First-principles data

Calculations on CuAlCr2S6 (No. 146) with DFT-LDA yield a net moment of 0.42 μB per atom. Experimentally, unstrained MnAu2 (tetragonal, I4/mmm) has a saturation moment per atom of 1.16 μB (in a saturating field, field-induced ferromagnetic state, extrapolated to infinite field and 0 K, magnetization). Calculations on MnAu2 (No. 139) ((001) plane strained biaxially by -3%) with revPBE yield a net moment of 1.35 μB per atom. With DFT-LDA, we obtain for VNbO4 (No. 51) (uniaxial strain ∥ [010]: -1.5%) a net moment of 0.27 μB per atom. With DFT (PBEsol), we obtain for Co2PdPt (No. 11) (same cell size and shape as Co2PdNi) a net moment of 1.02 μB per atom. Calculations on LiMnO2 (Pmmn) with r2SCAN meta-GGA yield a net moment of 0.00 μB per atom. With SCAN, we obtain for Mn3ZnN (Pm-3m) (remark: not the ground state) a net moment of 2.03 μB per atom. Calculations on corundum-type Cr2O3 (uniaxial strain ∥ [0001]: -1.5%) with DFT-LDA yield a net moment of 0.00 μB per atom. With DFT (PBEsol), we obtain for GdO2 (No. 225) (under an applied pressure of 4 GPa) a net moment of 2.00 μB per atom. When Ni0.5Pt0.5 (alloy, Fm-3m) is measured, the saturation moment per atom is 0.22 μB (average moment per atom). Calculations on NiPt (No. 187) with DFT (PBE) yield a net moment of 0.54 μB per atom. With DFT (PBE), we obtain for a sheet of VSn3S8 (+3% biaxial strain in its plane) (remark: doubtful: the cells may be in different spin or electronic states, so their differences needn't come from the stated change) a net moment of 0.08 μB per atom. Calculations on Sr2ZrRuO6 (No. 87) ((001) plane strained biaxially by +4.5%) with DFT (PBEsol) yield a net moment of 0.20 μB per atom. Calculations on Co2Ir (No. 139) with r2SCAN meta-GGA (remark: not the ground state) yield a net moment of 1.51 μB per atom.